Simulation summary

We ran DFT-LDA on monoclinic Bi₂Br₄ICl (Cm) and found that its formation energy is -1.01 eV/atom.
We ran GGA-PBEsol on two-layer pseudowollastonite (CaSiO₃) (under biaxial strain of -1% in the (001) plane) and found that its static ε_r is 10.0. Experimentally, unstrained CaSiO3 (α, C2/c) has a static permittivity of 6.82 (ceramic, microwave frequency).
When tetragonal Mg₂HfZrCu₄ (P4/mmm) is calculated with PET-MAD-S 1.6 (machine-learned potential), the formation energy is -0.16 eV/atom.
We ran HSE on Mo3Ag (Cmmm) and found that its density of electronic states g(E) within roughly 0.2 eV on either side of the Fermi level is 0.467 states/eV per atom and its mean Fermi velocity ⟨v_F⟩ is 7.470 10⁵ m/s.
When tetragonal SrLiO₂ (P4/mmm) is calculated with r²SCAN, the formation energy is -2.02 eV/atom.
When L21 TiCu₂Al (under uniaxial strain of +3% in the [110] direction) is calculated with DFT-LDA, the mean atomic volume is 13.0 A^3/atom. In the lab, unstrained TiCu2Al (Fm-3m) shows a volume of 13.66 Å³/atom (diffraction).
When RuCo2Ni2 (R-3m) (+1.6% biaxial strain in the (0001) plane) is calculated with GGA-PBEsol, the lowest optical-branch frequency at the BZ center (negative for an imaginary mode) is 88.10 cm^-1.
When tetragonal GePtO₄ (I4₁md) is calculated with HSE, the mean atomic volume is 10.0 A^3/atom.
When wurtzite BN is calculated with HISS, the lowest optical-branch frequency at the BZ center (negative for an imaginary mode) is 501.3 cm^-1.
When AuAlS2 (C2/c) (+1.5% biaxial strain in the (001) plane) is calculated with GGA-PBEsol, the lowest optical-branch frequency at the BZ center (negative for an imaginary mode) is 54.89 cm^-1.
When hexagonal SiGe (P6₃mc) (under biaxial strain of +0.5% in the (101̄0) plane) is calculated with GGA-PBEsol, the mean atomic volume is 21.4 A^3/atom.
When monoclinic SrCaCdTeO₆ (Cm) is calculated with GGA-PBEsol, the mean atomic volume is 13.3 A^3/atom.
When tetragonal WMoPt₂ (P4/mmm) is calculated with GGA-PBEsol, the mean atomic volume is 15.0 A^3/atom.
We ran HSE on tetragonal CrNi₄ (I4/m) and found that its lowest optical-branch frequency at the BZ center (negative for an imaginary mode) is 185.5 cm^-1.
We ran HSE on tetragonal CaMgGe (P4/nmm) and found that its lowest optical-branch frequency at the BZ center (negative for an imaginary mode) is 111.1 cm^-1.
We ran HSE on trigonal ScGaAlN₃ (P3m1) (under uniaxial strain of -0.5% in the [11̄00] direction) and found that its calculated direct band gap is 3.231 eV.